Simulation summary

hexagonal RhZn2Ga in P63/mmc
functional: r²SCAN+D3(BJ)
volume: 14.8 Å^3/atom

ScInZnSe3 in Cmcm
functional: DFT-PBEsol
volume: 23.4 Å^3/atom

Ba2ThCu2S5 in C2/m
functional: PET-MAD-S 1.6 (machine-learned potential)
volume: 24.0 Å^3/atom
experiment: volume 23.49 Å³/atom (100 K, diffraction)

B2 ScZn in Pm-3m
functional: DFT-PBEsol
volume: 18.0 Å^3/atom
experiment: volume 18.80 Å³/atom (diffraction)

monoclinic Ni6Si7Ge in Pm
functional: DFT (r2SCAN)
volume: 13.0 Å^3/atom

tetragonal AgSb3Te4 in I4/mmm
functional: DFT-PBEsol
volume: 28.7 Å^3/atom

CsI2 in C2/m
functional: r²SCAN+D3(BJ)-ATM+SOC
volume: 56.4 Å^3/atom

RbSe3 in P-1
functional: DFT-PBEsol
remark: doubtful: it relaxed to a cell whose proportions differ from the given one's by over 8%
volume: 31.1 Å^3/atom

monoclinic LaInZnTe2Se in Pm
functional: DFT (r2SCAN)
volume: 34.5 Å^3/atom

Zr5TiIr2 in P-4m2
functional: DFT-PBEsol
volume: 18.5 Å^3/atom

monoclinic Pd3Au8 in C2/m
functional: EAM (force field)
volume: 16.3 Å^3/atom

Fe5Co in P2/m
functional: MACE-MPA-0 (machine-learned potential)
volume: 11.8 Å^3/atom

orthorhombic MgSi2O5 in Cmcm
functional: DFT (r2SCAN)
volume: 9.5 Å^3/atom

rhombohedral Sr2SbBr in R-3m
functional: BEEF-vdW
volume: 38.6 Å^3/atom

orthorhombic La2Cu8AlIn in Immm
functional: DFT (r2SCAN)
volume: 16.8 Å^3/atom

Li3LaBi2 in C2/m
functional: MACE-MPA-0 (machine-learned potential)
volume: 24.5 Å^3/atom
experiment: Li3LaBi2 (P-3m1): volume 24.06 Å³/atom (200 K, diffraction)